Calculations on orthorhombic NbCoMo$_4$ (Cmmm) with TM yield a magnetic moment per atom of 0.33 Bohr magnetons per atom. With HSE, we obtain for tetragonal ZrNbSn (I4/mmm) (biaxially strained by +1% in the (110) plane) a cell volume per atom of 21.3 Å³ per atom. Calculations on orthorhombic HfMoZrCN$_2$ (Cmcm) (under 16 GPa pressure) with HSE yield a D(E) averaged from about 0.4 eV below to about 0.4 eV above E$_F$ of 0.425 states/eV per atom. With rigid-ion Morse (force field), we obtain for rhombohedral CoO (R3m) a cell volume per atom of 12.0 Å³ per atom. Measurements on CoO (Fm-3m) find a volume of 9.71 Å³/atom (diffraction). Calculations on monoclinic CuHg$_2$AlTe$_4$ (Cm) with GGA-PBEsol yield a heat of formation of -0.18 eV atom⁻¹. Calculations on monoclinic GaAlInB$_2$N$_5$ (Cm) with r²SCAN yield a cell volume per atom of 9.4 Å³ per atom. With HSE, we obtain for tetragonal SrCo$_2$Ga$_2$ (I4/mmm) a B$_0$ of 58 GPa. With DFT-LDA, we obtain for cubic NbNiCuAl (F$\bar{4}$3m) a calculated E$_{gap}$ of 0.00 eV. With GGA-PBEsol, we obtain for trigonal RbAlGeBr$_6$ (P312) a B$_0$ of 14 GPa. Calculations on Cu2CdIn2Se3S2 (Cm) with r²SCAN yield a heat of formation of -0.62 eV atom⁻¹. With HISS, we obtain for monoclinic CuAuBi$_3$ (P2$_1$/m) (remark: doubtful) a D(E) averaged from about 0.2 eV below to about 0.2 eV above E$_F$ of 0.361 states/eV per atom. With HSE, we obtain for PbLaAuSeTe2 (Cmcm) (on the lattice of PbLaAgSeTe2) a calculated E$_{gap}$ of 1.20 eV. Calculations on monoclinic Li$_2$SnGeSe$_2$S$_2$ (Cm) with HSE yield a cell volume per atom of 23.1 Å³ per atom. With r²SCAN, we obtain for Sn4SSe3 (R-3m) a cell volume per atom of 26.5 Å³ per atom. With r2SCAN+rVV10+SOC, we obtain for Zn4SSe2Te (I-42m) (-3% uniaxial strain along [001]) a strain energy E$_s$ of 3.086 meV/atom and a uniaxial stress (tension positive) of -1.379 GPa. With HISS, we obtain for hexagonal MoCu$_2$Al (P6$_3$/mmc) a calculated E$_{gap}$ of 0.00 eV.